Task: estimate the MACE-MPA-0 (machine-learned potential) result for LaAgOSe [P4/nmm].
Answer: frequency of the lowest Γ-point optical mode (negative values denote imaginary frequencies) 39.91 cm-1

Task: estimate the PET-MAD-S 1.6+D3(BJ) (machine-learned potential) result for chalcopyrite MgSiN2 [I-42d].
Answer: frequency of the lowest Γ-point optical mode (negative values denote imaginary frequencies) 298.3 cm-1, average κL at room temperature 59.94 W m-1 K-1, κL (⊥ c, 300 K) 62.25 W m-1 K-1, c-axis κ_lat at room temperature 55.33 W m-1 K-1 and directionally averaged lattice thermal conductivity at room temperature without isotope scattering 63.89 W m-1 K-1
As measured, MgSiN2 (Pna21) has a thermal conductivity of 21.9 W/(m K) (ceramic) and a thermal conductivity of 23 W/(m K) (polycrystal, 300 K).

Task: estimate the r2SCAN+D3(BJ)-ATM result for tetragonal lanthanum hafnium tantalum oxide (LaHfTaO₆) [P4₂nm].
Answer: frequency of the lowest Γ-point optical mode (negative values denote imaginary frequencies) -45.91 cm-1, direction-averaged optical dielectric constant 4.510, n∞ (orientational average) 2.124 and birefringence (ne − no) 0.054

Q: What does PBEsol give for CaYPS [R3m]?
A: The frequency of the lowest Γ-point optical mode (negative values denote imaginary frequencies) is 147.3 cm-1, the average κL at room temperature is 10.74 W m-1 K-1, the κL (⊥ c, 300 K) is 12.25 W m-1 K-1, the c-axis κ_lat at room temperature is 7.709 W m-1 K-1 and the directionally averaged lattice thermal conductivity at room temperature without isotope scattering is 11.07 W m-1 K-1.

Q: What does r2SCAN give for Li2AgAsS4 [I-42m] (+4.5% biaxial strain in the (100) plane, other dimensions held)?
A: The frequency of the lowest Γ-point optical mode (negative values denote imaginary frequencies) is 52.49 cm-1, the direction-averaged optical dielectric constant is 5.016 and the n∞ (orientational average) is 2.240.

Task: estimate the PBEsol result for tetragonal CoNi₂Ga₃ intermetallic [P4/mmm] (at 6 GPa).
Answer: frequency of the lowest Γ-point optical mode (negative values denote imaginary frequencies) 117.0 cm-1

Task: estimate the r2SCAN result for orthorhombic Sc₃Se₂S [Immm] (uniaxially strained by +2% along [001], zero transverse strain).
Answer: frequency of the lowest Γ-point optical mode (negative values denote imaginary frequencies) 98.67 cm-1

Task: estimate the r2SCAN result for rhombohedral AlBN₂ [R3m] ((0001) plane strained biaxially by +2%).
Answer: frequency of the lowest Γ-point optical mode (negative values denote imaginary frequencies) 314.5 cm-1

Q: What does r2SCAN give for monoclinic La₆As₂Se₃S [C2]?
A: The frequency of the lowest Γ-point optical mode (negative values denote imaginary frequencies) is 79.82 cm-1.

Task: estimate the r2SCAN result for monoclinic lead sulfide (Pb₆S₅) [C2/m].
Answer: frequency of the lowest Γ-point optical mode (negative values denote imaginary frequencies) -59.72 cm-1

Q: What does PET-OMAD-S (machine-learned potential) give for Ti2Nb2VN5 [P3m1]?
A: The frequency of the lowest Γ-point optical mode (negative values denote imaginary frequencies) is 101.3 cm-1.

Task: estimate the SevenNet-l3i5 (machine-learned potential) result for tetragonal AgAsF₄ [P4/mmm].
Answer: frequency of the lowest Γ-point optical mode (negative values denote imaginary frequencies) -292.3 cm-1

Q: What does PET-OMAD-S+D3(BJ) (machine-learned potential) give for trigonal InGa₃Te₃S [P3m1] ((0001) plane strained biaxially by -2%)?
A: The frequency of the lowest Γ-point optical mode (negative values denote imaginary frequencies) is 23.29 cm-1.

Q: What does SG4 give for cubic perovskite strontium metasilicate (at 15 GPa)?
A: The frequency of the lowest Γ-point optical mode (negative values denote imaginary frequencies) is 276.8 cm-1, the direction-averaged optical dielectric constant is 3.926, the n∞ (orientational average) is 1.981 and the birefringence (ne − no) is 0.000.
Experiment gives SrSiO3 (monoclinic) at ambient pressure a refractive index of 1.637 (at 589 nm, larger of two listed indices).

Q: What does HSE12s give for Pd2Ga3 [P-3m1]?
A: The frequency of the lowest Γ-point optical mode (negative values denote imaginary frequencies) is 96.74 cm-1.

Q: What does PBEsol give for orthorhombic InAl₂B₂N₅ [Imm2]?
A: The frequency of the lowest Γ-point optical mode (negative values denote imaginary frequencies) is 134.4 cm-1.

Task: estimate the PBEsol result for orthorhombic vanadium niobium carbide (VNbC₂) [Pmm2].
Answer: frequency of the lowest Γ-point optical mode (negative values denote imaginary frequencies) 143.1 cm-1

Task: estimate the LDA result for tetragonal ordered Ba₀.₂₅Sr₀.₇₅S [P4/mmm].
Answer: frequency of the lowest Γ-point optical mode (negative values denote imaginary frequencies) 53.04 cm-1, direction-averaged optical dielectric constant 5.035, n∞ (orientational average) 2.244 and birefringence (ne − no) -0.001

Task: estimate the r2SCAN result for rhombohedral cesium thallium fluoride (Cs₃TlF₄) [R3m] ((0001) plane strained biaxially by -1%).
Answer: frequency of the lowest Γ-point optical mode (negative values denote imaginary frequencies) 34.37 cm-1

Task: estimate the r2SCAN result for BaZrSi2O7 [C2] (on the lattice of SrZrSi2O7).
Answer: frequency of the lowest Γ-point optical mode (negative values denote imaginary frequencies) -33.53 cm-1, direction-averaged optical dielectric constant 3.327 and n∞ (orientational average) 1.824

Task: estimate the PET-OMAD-S (machine-learned potential) result for orthorhombic ordered Ge₀.₅Si₂.₅C [Amm2] (constrained to the SnSi₅C₂ lattice).
Answer: frequency of the lowest Γ-point optical mode (negative values denote imaginary frequencies) 91.34 cm-1

Task: estimate the r2SCAN result for tetragonal indium gallium phosphide (In₂GaP₃) [I4̄m2].
Answer: frequency of the lowest Γ-point optical mode (negative values denote imaginary frequencies) 66.95 cm-1, average κL at room temperature 44.62 W m-1 K-1, κL (⊥ c, 300 K) 48.45 W m-1 K-1 and directionally averaged lattice thermal conductivity at room temperature without isotope scattering 45.68 W m-1 K-1

Task: estimate the PET-OMAD-S (machine-learned potential) result for orthorhombic TaW₃ intermetallic [Immm] (+2% biaxial strain parallel to (001), zero out-of-plane strain).
Answer: frequency of the lowest Γ-point optical mode (negative values denote imaginary frequencies) 137.6 cm-1

Q: What does PBEsol give for monoclinic yttrium scandium indium nitride (YScIn₂N₄) [C2/m]?
A: The frequency of the lowest Γ-point optical mode (negative values denote imaginary frequencies) is 118.5 cm-1, the direction-averaged optical dielectric constant is 9.064 and the n∞ (orientational average) is 3.011.